Crystal & Space group & System & Method & Remark & Result & lab value \\
\hline
GeSiS4 & I-4 & (110) surface & r2SCAN+rVV10 & - & surface energy per unit area 0.66 J/m² & - \\
GeSb2Te4 & R3m, no. 160 & - & HSE06 hybrid DFT & - & calculated min. direct gap 0.43 eV; bandgap calculated with spin–orbit coupling (SOC) 0.00 eV & - \\
MgTa3Os4 & I4/mmm, no. 139 & - & r2SCAN meta-GGA & - & magnetic moment per atom 0.00 Bohr magnetons per atom & - \\
Nd2Fe4Rh13 & R3m, no. 160 & - & r2SCAN meta-GGA & - & lowest energy change on exchanging the positions of two dissimilar atoms 0.14 eV & - \\
ZrFeCo (121) surface & Imma, no. 74 & - & r2SCAN meta-GGA & - & work function 3.87 eV & - \\
SrWO4 & P21/c, no. 14 & - & r2SCAN meta-GGA & - & ε_STH − ε_VBM 2.36 eV; stabilisation energy of the self-trapped hole relative to the delocalised hole 0.939 eV & - \\
Y3ZnC3 (102) surface & Pmma, no. 51 & - & r2SCAN+D4 & - & surface energy per unit area 1.63 J/m² & - \\
BaCaHg2 & Fm-3m, no. 225 & - & r2SCAN meta-GGA & - & enthalpy of formation -0.55 eV/atom & - \\
Th3Pb & Pm-3m & - & r2SCAN meta-GGA & - & calculated electronic band gap 0.00 eV & - \\
ScGeTe4 & Cmc21 & - & r2SCAN+rVV10 & - & enthalpy of formation -0.57 eV/atom & - \\
Mg2OsCu3 (0001) surface & R-3m, no. 166 & - & r2SCAN meta-GGA & - & surface energy per unit area 1.49 J/m² & - \\
GdCoIn5 & P4/mmm, no. 123 & - & r2SCAN meta-GGA & - & volume per atom 22.2 Å³ per atom & - \\
Mg3ZnSe4 & Pmn21, no. 31 & - & G0W0 with spin-orbit coupling & - & calculated electronic band gap 4.07 eV & - \\
Dy4NiRh3 & Pmmm, no. 47 & - & r2SCAN meta-GGA & 4f moments left out & magnetic moment per atom 0.00 Bohr magnetons per atom & - \\
cubic MoC & Fm-3m, no. 225 & - & r2SCAN meta-GGA & - & calculated electronic band gap 0.00 eV & band gap 0 eV (NaCl type, a metal, no gap) \\
tetragonal Cu2S & - & - & r2SCAN meta-GGA & - & magnetic moment per atom 0.00 Bohr magnetons per atom & - \\
Ce2Y2O7 & Fd-3m, no. 227 & - & r2SCAN meta-GGA & - & G-modulus 65 GPa; Young's modulus 170 GPa & - \\
BaCaPrBiO6 & P-1, no. 2 & - & r2SCAN meta-GGA & 4f moments left out & magnetic moment per atom 0.00 Bohr magnetons per atom & - \\
Tb11Ni4In9 & Cmmm, no. 65 & - & r2SCAN meta-GGA & - & enthalpy of formation -0.63 eV/atom & - \\
Ba3CoO5 & I4/mcm, no. 140 & - & r2SCAN meta-GGA & - & volume per atom 17.1 Å³ per atom & - \\
AgGaGeSe4 & I-4 & - & HSE06 hybrid DFT & - & calculated min. direct gap 2.22 eV; bandgap calculated with spin–orbit coupling (SOC) 2.09 eV & Ag0.5Ga0.5Ge0.5Se2 (alloy, I-42d): band gap 1.86 eV \\
In2GeSe & I-42d, no. 122 & - & DD-RSH-CAM with spin-orbit coupling & - & calculated electronic band gap 0.58 eV & - \\
WMo & Cmmm, no. 65 & - & r2SCAN meta-GGA & - & volume per atom 15.8 Å³ per atom & - \\
Mn3CoB4 (101) surface & Pm, no. 6 & - & r2SCAN meta-GGA & - & r2SCAN molecular adsorption energy of H2O -0.50 eV & - \\
Hg2NpO4 & P-1, no. 2 & - & r2SCAN+rVV10 & - & non-dispersion part of the exfoliation energy 21.3 meV/Å² & - \\
ZnSiBi2 & I-42d, no. 122 & - & r2SCAN meta-GGA & - & G-modulus 25 GPa; Young's modulus 64 GPa & - \\
Hf2Ta2Rh (001) surface & I4/mmm, no. 139 & - & r2SCAN meta-GGA & - & work function 3.96 eV & - \\
shandite-type Rh3Sn2S2 & - & - & r2SCAN+rVV10 & the magnetic order is undecided & magnetic moment per atom 0.07 Bohr magnetons per atom & - \\
MgGaO(BO3) & Pnma & - & G0W0 from r2SCAN & - & calculated G0W0 band gap 6.60 eV & - \\
LiMo2O4 (010) surface & Imma, no. 74 & - & r2SCAN+U & with the H2O split & adsorption energy E_ads of H2O on a surface metal or metalloid cation -2.02 eV & - \\
MgHfO3 & R-3 & - & r2SCAN+rVV10 & - & volume per atom 11.4 Å³ per atom & - \\
CrOF & Pmmn, no. 59 & - & r2SCAN+rVV10 & - & maximum atomic magnetic moment μ_max 2.43 μB; saturation magnetisation μ_0M_s 0.00 T; E(lowest non-FM order) − E(FM) -1 meV per magnetic atom & - \\